First-principles data

According to r2SCAN+D3(BJ), WVS2Se2 (P3m1, #156) has an a of 3.239 Å and a unit cell dimension c of 12.54 Å. According to PBEsol, F_{O} (site 2 of 4) in CdZnW2O8 (P2, #3) (12.5% F doping) has an a of 4.841 Å, a lattice parameter b of 5.802 Å, a unit cell dimension c of 5.175 Å, a mean dopant-site bond length (CN = 4) of 2.291 Å and a per-atom volume change ΔV/V0 of 2.587 %. According to PBEsol, tantalum carbide (F-43m, #216) has an a of 4.794 Å, a theoretical density of 11.63 g cm⁻³, a mean distance to the closest neighbouring atom of 2.076 Å and a shortest interatomic contact of 2.076 Å. As measured, TaC (fcc, Fm-3m) has a density of 14.48 g/cm³. At the PBEsol level, Ge_{Sb} (next to 1 Cu and 3 Mg) in SrMgCuSb2 (P3m1, #156) (1 in every 12 substituted) shows an a of 4.415 Å, a unit cell dimension c of 7.855 Å, a mean dopant-site bond length (CN = 4) of 2.585 Å and a per-atom volume change ΔV/V0 of -1.174 %. At the PBE level, ordered Sn0.25Si0.75O2 (C2/m, #12) shows an a of 8.652 Å, a lattice parameter b of 5.700 Å, a unit cell dimension c of 4.392 Å, a theoretical density of 5.076 g cm⁻³, a mean distance to the closest neighbouring atom of 1.815 Å and a ∠(a, c) of the conventional cell of 91.71 °. At the PBEsol level, θ-Al2O3 (C2/m) shows an a of 11.81 Å, a lattice parameter b of 2.919 Å and a unit cell dimension c of 5.635 Å. Experimentally, it has a = 11.795, b = 2.91, c = 5.621 Å (powder, diffraction structure refinement, on the paper's own axes). At the r2SCAN level, Sn substituting for Ti (site 1 of 4) in Ti2CN (Cmmm) (12.5% Sn) shows an a of 6.156 Å, a lattice parameter b of 12.36 Å, a unit cell dimension c of 4.307 Å, a mean dopant-site bond length (CN = 6) of 2.190 Å and a per-atom volume change ΔV/V0 of 4.140 %. According to r2SCAN, cadmium germanium phosphide chalcopyrite has an a of 5.761 Å and a unit cell dimension c of 10.83 Å. Experiment gives it a = 5.741, c = 10.775 Å (chalcopyrite, 298 K). At the PBEsol level, Li2ZnGeO4 (Pc) shows an a of 5.040 Å, a lattice parameter b of 5.426 Å, a unit cell dimension c of 8.089 Å and a ∠(a, c) of the conventional cell of 128.3 °. In experiments on it, b = 5.43 Å (powder XRD, on the paper's own axes). At the PBEsol level, Cu_{Ni} (next to 7 Fe and 5 Ni) in NiFe (Fmmm, #69) (6.25% Cu doping) shows an a of 4.924 Å, a lattice parameter b of 7.044 Å, a unit cell dimension c of 9.993 Å, a mean dopant-site bond length (CN = 12) of 2.487 Å and a per-atom volume change ΔV/V0 of 0.236 %. At the PBE+D3(BJ) level, PtPBr (P3m1, #156) shows an a of 3.503 Å and a unit cell dimension c of 5.939 Å. According to LDA, N_{O} (site 3 of 3) in tantalum pentoxide (Cmmm, #65) (5% N doping) has an a of 3.795 Å, a lattice parameter b of 12.97 Å, a unit cell dimension c of 3.838 Å, a mean dopant-site bond length (CN = 2) of 1.917 Å and a per-atom volume change ΔV/V0 of 0.567 %.